Mg2SSe (P3m1)
functional: PW91
remark: doubtful: it includes the strain energy of another functional's geometry
ΔEf: -1.39 eV per atom

LiBeP (P4/nmm), (100) surface, 3.6 Å film
functional: SevenNet-l3i5+D3(BJ) (machine-learned potential)
surface energy per unit area: 1.02 J m⁻²

NbW2 (#139), neutral O at an interstitial site (O_i), 27-atom host supercell
functional: DFT-PBE
max. displacement of host atoms: 0.308 Å

diamond cubic Si (Fd-3m), (001) surface, 10.9 Å film, hydrogen-capped
functional: PW91
remark: doubtful: it includes the strain energy of another functional's geometry
surface formation energy with respect to the bulk and H2 molecules: 0.466 J m⁻²

AlGaIn2O6 (#146)
functional: DFT (LDA)
remark: doubtful: it includes the strain energy of another functional's geometry
ΔE_mix vs. R3 InAlO3 and R3 InGaO3: 13.92 meV per atom

AsMg3P (#67)
functional: PW91
ΔEf: -0.52 eV per atom

FeLa3O6 (#146), Bi incorporated on the La sublattice (BiLa) (site 1 of 3), 1-in-12 replacement
functional: DFT-PBEsol
net magnetic moment of the simulation cell (spin only): 20 μB
maximum spin magnetic moment on a single atom: 3.963 μB

vacancy-ordered double perovskite cesium chloroplatinate
functional: DFT-PBEsol
V/N: 29.5 Å³/atom
measured: volume 29.41 Å³/atom (diffraction)

3R-tungsten disulphide (#160), isolated sheet, layer count 3
functional: PBE+D3(BJ)
calculated minimum direct energy gap: 1.769 eV
measured: bulk WS2 (3R, R3m): smallest direct gap 2.06 eV (77 K, A exciton transition energy, exciton binding not added)

Y2Sc2InN5 (R3m), Si substituting for N (site 3 of 5), 1 in 15
functional: DFT-HSE06
calculated energy gap between occupied and unoccupied states: 0.000 eV
net magnetic moment of the simulation cell (spin only): 1 μB
maximum spin magnetic moment on a single atom: 0.223 μB

Co2Fe3Pd (#65), (100)-oriented surface, film 6.0 angstroms in thickness
functional: DFT-PBE
magnetic moment per atom: 2.15 μB/atom

C2HfSi (#160), (11-20)-oriented surface, film 9.8 angstroms in thickness
functional: DFT-PBEsol
VBM depth below vacuum: 3.78 eV

Al (R-3m), (10-11) surface, 17.5 Å film
functional: r2SCAN+D4
remark: doubtful: it includes the strain energy of another functional's geometry
surface energy per unit area: 0.84 J m⁻²
measured: Al (Fm-3m): mean surface energy 1.1 J/m² (300 K, approximate)

Ge2O6Ti (#21)
functional: rigid-ion Morse (force field)
largest normal-mode wavenumber at the simulation cell's Brillouin-zone center: 1038 cm-1

indium(III) oxide (#160), Ge incorporated on the In sublattice (GeIn) (5-fold site), 1-in-14 replacement
functional: DFT-r2SCAN
remark: doubtful
substitutional energy: -0.27 eV

Bi2CaZr (#166)
functional: PET-OMAD-S (machine-learned potential)
remark: without LO-TO splitting
highest Γ-point phonon frequency: 179 cm-1